Computed values

C1 V2 Zr1 (space group Cmcm, No. 63) (at the lattice parameters of NbV2C) was studied in r2SCAN, where its density of states within about 0.2 eV of the Fermi energy equals 0.670 states/eV per atom.
Br4 Hf1 I2 Ru1 (space group C2/m, No. 12) was studied in LDA (remark: doubtful), where its directionally averaged hole effective mass (harmonic mean) equals 5.056 m_0.
Within r2SCAN+D3(BJ), WV3S8 (space group P-6m2) (on the lattice of WMo3S8) is found to have a magnetic moment of 0.24 Bohr magnetons per atom.
Sc2AlN3 (space group I4/mmm) (+1% biaxial strain in the (001) plane) was studied in PBEsol, where its strain energy equals 2.645 meV/atom and its average in-plane stress (tensile positive) equals 4.090 GPa.
Au1 Ga1 Mg2 Se4 (space group I-42m, No. 121) was studied in r2SCAN+D3(BJ), where its calculated electronic band gap equals 1.41 eV.
barium oxide (space group P63/m, No. 176) was studied in PBEsol, where its Hill shear modulus equals 7.36 GPa, its Young's modulus (Voigt–Reuss–Hill average) equals 20.74 GPa, its energy relative to the P63/mmc phase equals 116.8 meV/atom, its isotropic Poisson ratio (VRH) equals 0.410 and its longitudinal wave velocity of the polycrystalline aggregate equals 3.417 km s⁻¹. Measurements on BaO (Fm-3m) find a shear modulus of 35.4 GPa and a Poisson's ratio of 0.297 (isotropic average of measured elastic constants). Measurements on BaO (rock salt, Fm-3m) find a longitudinal speed of sound of 4.528 km/s (296 K, adiabatic, Hill average of single-crystal constants, ultrasonic pulse).
P1 Sb3 Si4 Ta2 V2 (space group I4mm, No. 107) was studied in r2SCAN, where its density of states within about 0.4 eV of the Fermi energy equals 0.255 states/eV per atom, its largest normal-mode wavenumber at the simulation cell's Brillouin-zone center equals 448.9 cm^-1 and its mixing enthalpy with respect to P4mm TaVSi2Sb2 and P4mm TaVSi2P2 equals 66.79 meV/atom.
Bi1 Lu2 O6 Y1 (space group R3, No. 146) was studied in HSE06, where its CBM effective mass equals 1.09 m_0.